MgAl2O4 spinel (#227) by mBJ => calculated band-gap energy 7.50 eV
La2PtAg3 (#25) by HISS => calculated band-gap energy 0.00 eV
Lu2Co2Al (#71) by hybrid DFT (HSE06) => calculated band-gap energy 0.00 eV
tetragonal LaVO4 (I41/amd), +1% uniaxial strain along [001] by DFT-PBEsol => calculated band-gap energy 2.96 eV; vs observed: unstrained LaVO4 (monoclinic monazite, P21/c): band gap = 3.5 eV (powder)
Pb2BiNbO6 (C2/m) by DFT (r2SCAN) => calculated band-gap energy 2.09 eV
α-Si3N4, strained +2.25% in shear between [0001] and [11-20] by r2SCAN+D3(BJ)-ATM => calculated band-gap energy 5.29 eV; vs observed: unstrained Si3N4 (P31c): optical gap = 5.6 eV (powder, diffuse reflectance edge)
PbSnS2 (Amm2) by rev-vdW-DF2 => calculated band-gap energy 0.57 eV; vs observed: PbSnS2 (Pnma): optical gap = 1.05 eV
ordered Cd0.75Zn0.25S0.5Te0.5 (#156), under 6 GPa pressure by hybrid DFT (HSE06) => calculated band-gap energy 1.05 eV